Ba6HfO8 in Fm-3m, #225, point defect Ca_{Ba}, 1 in 12
functional: HSE
calculated largest E_g near the Fermi energy: 3.810 eV
calculated energy of the lowest unoccupied state relative to the highest occupied state: 3.810 eV

CdGeNa2Se4 in I-4, #82, neutral point defect V_{Na} (site 1 of 2), 32-atom cell
functional: HSE
remark: doubtful: the moment doesn't fit the electron count, so bands are partly filled on this k-mesh
calculated largest E_g near the Fermi energy: 2.385 eV
calculated energy of the lowest unoccupied state relative to the highest occupied state: 0.000 eV
net spin magnetization integrated over the cell: 0.750 μB
maximum spin magnetic moment on a single atom: 0.044 μB

Se5Te2Zn7 in R3m, #160
functional: HSE
calculated largest E_g near the Fermi energy: 1.505 eV
calculated energy of the lowest unoccupied state relative to the highest occupied state: 1.505 eV

MoSTe3Ti in P3m1, #156
functional: r2SCAN50
calculated largest E_g near the Fermi energy: 2.148 eV
calculated energy of the lowest unoccupied state relative to the highest occupied state: 2.148 eV

CdTe3Zn2 in C2221, #20, point defect Hg_{Zn} (site 2 of 2), 1 in 8
functional: evGW0@r2SCAN
calculated largest E_g near the Fermi energy: 1.740 eV
calculated energy of the lowest unoccupied state relative to the highest occupied state: 1.740 eV

AgO2Pt in P2/m, #10, point defect Cd_{Ag} (site 2 of 2), 1 in 6
functional: AM05
calculated largest E_g near the Fermi energy: 0.320 eV
calculated energy of the lowest unoccupied state relative to the highest occupied state: 0.000 eV

CdK6Te4 in P63mc, #186
functional: HSE
calculated largest E_g near the Fermi energy: 2.403 eV
calculated energy of the lowest unoccupied state relative to the highest occupied state: 2.403 eV
experiment: band gap 2.51 eV (powder, optical)

Sc3IrO6 in R-3, neutral Sc vacancy, 40-atom cell
functional: DD-RSH-CAM
remark: doubtful
calculated largest E_g near the Fermi energy: 2.413 eV

c-BN, point defect C_{N}, 1 in 27
functional: optB88-vdW
calculated largest E_g near the Fermi energy: 4.396 eV
calculated energy of the lowest unoccupied state relative to the highest occupied state: 0.000 eV
experiment: undoped BN (cubic (zincblende), F-43m): band gap 6.0 eV (indirect)

Au3O6Sc in P-1, #2
functional: GGA-PBEsol
calculated largest E_g near the Fermi energy: 0.998 eV
calculated energy of the lowest unoccupied state relative to the highest occupied state: 0.998 eV

Au3CsS2 in P-3m1, #164
functional: HSE
calculated largest E_g near the Fermi energy: 2.860 eV
calculated energy of the lowest unoccupied state relative to the highest occupied state: 2.860 eV

ZrSiO4 in I41/amd, Cr substituting for Si, 1 in 8
functional: BLYP
remark: doubtful
calculated largest E_g near the Fermi energy: 1.567 eV
experiment: undoped ZrSiO4 (I41/amd): band gap 7.1 eV (estimate from synchrotron-excited luminescence spectra)